Simulation summary

formula  symmetry  case  functional  remark  calculated Eg [eV]  experiment
orthorhombic GeSe  -  -  HSE06@PBE  -  1.26  band gap = 1.13 eV (single crystal, room-temperature absorption)
tetragonal Tl2InGaSe4  I-42m  -  GW (G0W0 from PBE)  -  1.36  -
trigonal BaSrPbSnO6  P3m1  -  hybrid DFT (HSE06)  -  3.06  -
zinc-blende BP  -  -2% strain applied along the [110] axis  DFT (PBE)  -  1.03  unstrained BP (F-43m): band gap = 2.1 eV
2H-WS2  -  -  GW (G0W0 from PBE)  -  1.47  band gap = 1.3 eV (2H, indirect)
cubic Na2PtI6  Fm-3m  -  DFT (r2SCAN)  -  0.43  -
orthorhombic GeSc2SeTe3  Imm2  -1.6% strain applied along the [010] axis  LAK  -  0.42  -
cubic SiGeC4As8  P-43m  -  DFT (r2SCAN)  -  0.00  -
Fe2Ni  I4/mmm  started as I4/mmm  DFT (r2SCAN)  -  0.00  -
monoclinic SnGe3S2Se2  Pm  -  GW (G0W0 from PBE)  -  1.03  -
trigonal WMoS3Se  P3m1  biaxially strained by -0.75% in the (0001) plane  PBE+D3(BJ)  -  0.73  -
rhombohedral ScLa2InO6  R3  -  SCAN  -  4.51  -
Ga4AsSb3  Amm2  -  HSEsol  doubtful: the step to a band edge, which was taken from another method's bands, may not hold here  0.00  GaAs0.25Sb0.75 (alloy, F-43m): band gap = 0.68 eV (polycrystal, 300 K, optical)
orthorhombic BaMnPbSb  Imm2  -  DFT (PBE)  -  0.00  -
cubic Au6SbAsO8  P23  -  hybrid DFT (HSE06)  -  0.00  -
monoclinic MgZn3O4  Cc  -  DFT (PBEsol)  -  1.26  MgZn3O4 (alloy, P63mc): band gap = 3.83 eV (film, optical absorption)
HfS2  -  sheet  hybrid DFT (HSE06)  -  1.71  -
tetragonal K2Ag2SeTe  P4mm  -  DFT (PBEsol)  -  0.51  -
Cs2AgInI6 double perovskite  -  -  hybrid DFT (HSE06)  -  0.19  -
hexagonal Rb2CdHfSe4  P-6m2  -  DFT-LDA  -  0.00  -
rhombohedral Ga5Al2SbAs6  R3m  pressurized to 8 GPa  DFT (r2SCAN)  -  0.64  -
tetragonal TaWCo6  P4/mmm  -  SCAN  -  0.00  -
orthorhombic CsO3Cl  Pmn2_1  biaxially strained by +3% in the (100) plane  HSE06@PBE  -  7.05  -
rhombohedral Al2Te3  R3  under +4.5% shear between [1-100] and [0001]  HSE06@PBE  -  1.30  unstrained Al2Te3 (hexagonal, P63mc): band gap = 2.3 eV